Computed values

CdIn2S2Se2 [C2] by PBEsol → electron effective mass m* 0.13 m_0
Li3WO3F3 [R3, rhombohedral] by Hartree-Fock → frequency of the lowest Γ-point optical mode (negative values denote imaginary frequencies) 145.2 1/cm
W2Ti2CuAl3 [P4mm, tetragonal] by LAK → electronic density of states near the Fermi level (within about 0.2 eV) 0.805 states/eV per atom
LaCuAlGa2 [Fmm2] by MACE-MPA-0 (machine-learned potential) → average volume per atom 19.7 Å³/atom
BaSrSc2S6 [Cm, monoclinic] by r2SCAN → frequency of the lowest Γ-point optical mode (negative values denote imaginary frequencies) 71.92 1/cm, orientationally averaged electronic relative permittivity εr,∞ 5.424, static refractive index n(0) averaged over directions 2.329
CaMgZnWO6 [R3, rhombohedral] by PBEsol → G_Hill 53.88 GPa, Hill-averaged Young's modulus 143.0 GPa, stiffness matrix element C11 241.1 GPa, stiffness matrix element C12 111.3 GPa, stiffness matrix element C13 83.93 GPa, stiffness matrix element C33 210.3 GPa
Pb2MnTeO6 [Fm-3m, cubic] by r2SCAN (remark: not the ground state) → largest atomic spin magnetic moment 4.310 Bohr magnetons
Ag2CdGeTe2Se2 [C2, monoclinic] by PBEsol → G_Hill 14.30 GPa, Hill-averaged Young's modulus 38.97 GPa, highest Gamma-point phonon wavenumber of the calculated cell 248.1 1/cm, excess enthalpy over a mechanical mixture of I-42m Ag2CdGeTe4 and I-42m Ag2CdGeSe4 4.956 meV/atom, Poisson's ratio (Hill) 0.363, speed of sound (longitudinal, polycrystalline) 3.334 km/s
W4Nb7Mo [I4/mmm, tetragonal], keeping the Ta4Nb7Mo lattice by BEEF-vdW → calculated VBM–CBM gap 0.00 eV
Hg4CdSe2Te3 [Imm2, orthorhombic], -0.5% biaxial strain parallel to (010) by r2SCAN → lattice constant a 4.531 Å, b-axis lattice constant 4.578 Å, unit-cell edge length c 31.59 Å, D_calc 7.378 g/cm3, mean nearest-neighbour distance 2.756 Å, distance from mercury to the closest atom in its first coordination shell 2.690 Å
AlBN2 [Pmn21, orthorhombic], +1% biaxial strain parallel to (100) by r2SCAN → strain energy 3.023 meV/atom, mean in-plane stress σ∥ (positive = tensile) 6.425 GPa
AgInTe2 [P3m1] by LDA (remark: doubtful: it includes the strain energy of another functional's geometry) → ΔEf -0.12 eV/atom; vs expt.: AgInTe2 (I-42d): formation enthalpy = -115.1 kJ/mol, or -0.2982 eV/atom (powder, 298 K, solid-state EMF at 420-489 K)
AgMg2GaO4 [I-42m, tetragonal] by r2SCAN → electron effective mass m* 0.31 m_0
Pb2Cd2SeSTe2 [Pm, monoclinic] by PBEsol → bulk modulus B0 52 GPa
Sc3GeSe2 [Immm, orthorhombic], ε_[100] = -1.5%, uniaxial by HSE12 (remark: without LO-TO splitting) → top zone-centre optical mode 272 1/cm
BeZnSnPbAs4 [I-4] by PBEsol → ΔEf -0.07 eV/atom
Ru2AlSi2 [P-3m1, trigonal] by r2SCAN → electronic density of states near the Fermi level (within about 0.2 eV) 0.563 states/eV per atom
Ca2Sn3Al [Cm, monoclinic] by BEEF-vdW → average volume per atom 27.9 Å³/atom
tetragonal WO3 [P4/ncc], +2% biaxial strain in the (001) plane by r2SCAN → lattice constant a 5.325 Å, unit-cell edge length c 7.905 Å, D_calc 6.870 g/cm3, mean nearest-neighbour distance 1.821 Å, distance from O to its farthest first-shell neighbor 1.901 Å, strain component in the direction normal to (001) -0.529 %; vs expt.: unstrained WO3 (P4/ncc): a = 5.288, c = 7.863 Å (diffraction); unstrained WO3 (monoclinic, P21/c): density = 7.2 g/cm³
Heusler MnNi2Sb by r2SCAN → net magnetization 1.08 Bohr magnetons per atom; vs expt.: saturation moment per atom = 0.825 μB
BaSr2La [P4/mmm, tetragonal] by PBEsol → direction-averaged resistivity scaling figure of merit (ρ0λ) 30.55 10⁻¹⁶ Ω m², (ρλ)_ab 25.22 10⁻¹⁶ Ω m², c-axis resistivity–mean free path product 52.93 10⁻¹⁶ Ω m², Poisson's ratio (Hill) 0.321, speed of sound (longitudinal, polycrystalline) 2.379 km/s, polycrystalline transverse sound velocity 1.222 km/s
Mo4CoSi [I422, tetragonal] by PBEsol → bulk modulus B0 273 GPa
BaTeSeS [Pmm2, orthorhombic] by LDA (remark: doubtful: it includes the strain energy of another functional's geometry) → excess enthalpy over a mechanical mixture of P4mm BaTeSe2 and P4mm BaTeS2 13.51 meV/atom
CuSiP2 [I-42d], on the lattice of CuGeP2 by PET-MAD-S 1.6 (machine-learned potential) (remark: without LO-TO splitting) → top zone-centre optical mode 419 1/cm